Simulation summary

compound & symmetry & system & method & remark & average volume per atom [A^3/atom] & lab value \\
\hline
Ti2Si2N4SO & Cm & -1% biaxial strain in the (001) plane & DFT (PBE) & - & 13.2 & - \\
Rb2PdC2 & P-3m1 & - & PET-OMat-S+D3(BJ) (machine-learned potential) & - & 26.2 & volume = 26.30 Å³/atom (diffraction) \\
TiSnBa₂O₆ & No. 123 & - & SevenNet-l3i5 (machine-learned potential) & - & 13.9 & - \\
NiRuW₄ & No. 166 & - & DFT (PBEsol) & - & 16.5 & - \\
AlLiPBr & No. 160 & - & DFT (PBEsol) & - & 24.3 & - \\
Sn₂NiAg₅ & No. 25 & at 6 GPa & DFT (LDA) & - & 15.9 & - \\
AlGa₂InAs₄ & No. 8 & -0.75% uniaxial strain along [001] & DFT (LDA) & - & 23.4 & - \\
MoTeSe & R3m & - & optB88-vdW & - & 24.1 & - \\
GeSiAs₂Cl₂ & No. 5 & +0.75% biaxial strain in the (001) plane & PBE+D3 & - & 30.7 & - \\
VTi₂TaO₈ & No. 47 & - & DFT (PBEsol) & - & 10.6 & - \\
BiSb3Se2Te4 & R3m & +2% biaxial strain in the (0001) plane & PBE+D3(BJ) & - & 30.6 & - \\
NiCu2 & I4/mmm & - & PET-MAD-S 1.6 (machine-learned potential) & - & 11.0 & - \\
SnPtS2Se2 & Pm & - & optB86b-vdW & - & 22.0 & - \\
Ti₄C₃ & No. 160 & -2% uniaxial strain along [0001] & MEAM (force field) & doubtful: it relaxed to a cell whose proportions differ from the given one's by over 8% & 11.9 & - \\
Ti₂HfBa₃O₉ & No. 123 & - & DFT (PBEsol) & - & 13.1 & - \\
AlInO₃ & No. 160 & -2% biaxial strain in the (11-20) plane & AM05 & - & 10.9 & - \\